Computed values

formula  symmetry  case  experimental value  method  remark  result
CuGaO₂  Pna2₁, #33  -  volume 11.90 Å³/atom (293 K, diffraction)  DFT-PBEsol  -  atomic volume 11.7 Å3/atom
Sn₂OF₂  C2/m, #12  -1.6% (100) biaxial strain  unstrained Sn2OF2 (C2/m): volume 18.87 Å³/atom (diffraction)  rev-vdW-DF2  -  atomic volume 18.3 Å3/atom
α-AgAlO₂  -  -  -  DFT-HSE06  -  computed Eg^dir 4.441 eV
WReTe4  P-6m2  at 4 GPa  -  DFT-PBE  -  magnetic moment per atom 0.09 Bohr magnetons per atom
MnHgSe₂  Cm, #8  uniaxial strain ε = +2% along [001]  -  SevenNet-0+D3(BJ) (machine-learned potential)  -  atomic volume 27.2 Å3/atom
Fe₇Co₄Ni₃  Pm, #6  under +2.25% shear between [001] and [010]  -  DFT-PBE  -  computed bandgap 0.00 eV
orthorhombic perovskite CaTiO₃  -  uniaxial strain ε = -1% along [001]  -  PET-MAD-S 1.6 (machine-learned potential)  -  E_strained − E_unstrained 0.812 meV/atom; axial stress under uniaxial loading (tensile positive) -2.379 GPa
Na₆ZnSn₂  C2/m, #12  -  volume 28.26 Å³/atom (293 K, diffraction)  DFT-PBEsol  -  atomic volume 27.5 Å3/atom
In₂GaSb₃  Imm2, #44  -  -  PET-MAD-S 1.6 (machine-learned potential)  -  formation energy -0.23 eV atom⁻¹
PbCdSSe  R3m, #160  -  -  vdW-DF-C09  without LO-TO splitting  top zone-centre optical mode 209 cm^-1
ordered Mg₀.₅Cd₀.₅Se  R3m, #160  +1% (101̄0) biaxial strain  -  PBE0@PBE  -  computed Eg^dir 2.653 eV
Li₇VAs₄  C2/c, #15  under +2.4% shear between [100] and [010]  -  PET-MAD-S 1.6 (machine-learned potential)  -  E_strained − E_unstrained 0.849 meV/atom; shearing stress 0.643 GPa
ZrTaTi₂Si₄  Pmm2, #25  -  -  DFT-PBEsol  -  atomic volume 15.3 Å3/atom
HfSi₄Ge₅  I4̄m2, #119  -  -  SevenNet-0 (machine-learned potential)  -  atomic volume 22.9 Å3/atom
Ca₂GaPb  Amm2, #38  -  -  PET-OMAD-S (machine-learned potential)  without LO-TO splitting  top zone-centre optical mode 178 cm^-1
BaPbZr2O6  P4/mmm  -1.6% uniaxial strain along [001]  -  HSE06@PBE  -  computed bandgap 4.84 eV
NiSBr  -  2D sheet  -  HSEsol  -  computed bandgap 0.00 eV
Pb2InVO6  P4/mmm  -  -  DFT-PBEsol  -  atomic volume 12.9 Å3/atom
Co₅ZnO₈  F4̄3m, #216  -  -  PBE+U  -  formation energy -1.46 eV atom⁻¹
Cu3Au-type Pt₃Mn  -  -  -  DFT (LDA)  doubtful  average vF 3.617 10⁵ m/s
MnFeNi6  P4/mmm  +3% uniaxial strain along [001]  -  DFT (LDA)  -  ⟨ε⊥⟩ -1.006 %
Pb₂ZrTiO₆  P4mm, #99  -1% (100) biaxial strain  PbZr0.5Ti0.5O3 (alloy, P4mm): refractive index 2.54 (film, ellipsometry at 633 nm); PbZr0.5Ti0.5O3 (perovskite, P4mm): electronic permittivity 5.64 (film, spectroscopic ellipsometry)  DFT-PBEsol  -  softest optical mode frequency at q = 0 (negative if unstable) 37.01 cm^-1; average electronic part of the relative permittivity 6.622; polarization-averaged long-wavelength refractive index 2.573
SnGe7  Pmm2  -  -  GFN1-xTB (tight binding)  -  atomic volume 25.2 Å3/atom
AgAsO₂  P4mm, #99  -  -  PBE+D3(BJ)  -  atomic volume 13.1 Å3/atom
Ta₂VSi₆  C222, #21  -  -  DFT (LDA)  -  density of states within about 0.2 eV of the Fermi energy 0.403 states/eV per atom
Ti₂TaVSi₄  Pmm2, #25  +1.5% (001) biaxial strain  -  DFT (LDA)  -  density of states within about 0.2 eV of the Fermi energy 0.510 states/eV per atom
SrFBr  P6₃/mmc, #194  -  -  DFT-PBEsol  -  lattice constant a 4.146 Å; lattice parameter c 8.951 Å; D_calc 4.649 g/cm^3; mean nearest-neighbour distance 2.688 Å
Pb₅SSe₂Te₂  R3m, #160  -  -  DFT-PBE  doubtful: it includes the strain energy of another functional's geometry  formation energy -0.48 eV atom⁻¹
HfTaSe₄  -  2D sheet, uniaxial ΔL/L0 = +1% along the in-plane direction orthogonal to a shortest lattice vector  -  PET-OMat-S (machine-learned potential)  -  E_strained − E_unstrained 0.867 meV/atom; σ2D (uniaxial, tensile positive) 0.707 N/m
PbZrO₃  Amm2, #38  -3% (001) biaxial strain  unstrained PbZrO3 (Amm2): volume 14.36 Å³/atom (diffraction)  DFT-PBE  -  atomic volume 14.5 Å3/atom
GeGa2Te4  R-3m  -  -  r²SCAN+rVV10  -  formation energy -0.17 eV atom⁻¹
SrCd₃Se₄  Pm3̄m, #221  -  -  PET-OMat-S (machine-learned potential)  -  G_VRH 26.77 GPa; Hill-averaged Young's modulus 68.78 GPa; c11 101.3 GPa; c12 29.09 GPa; c44 21.87 GPa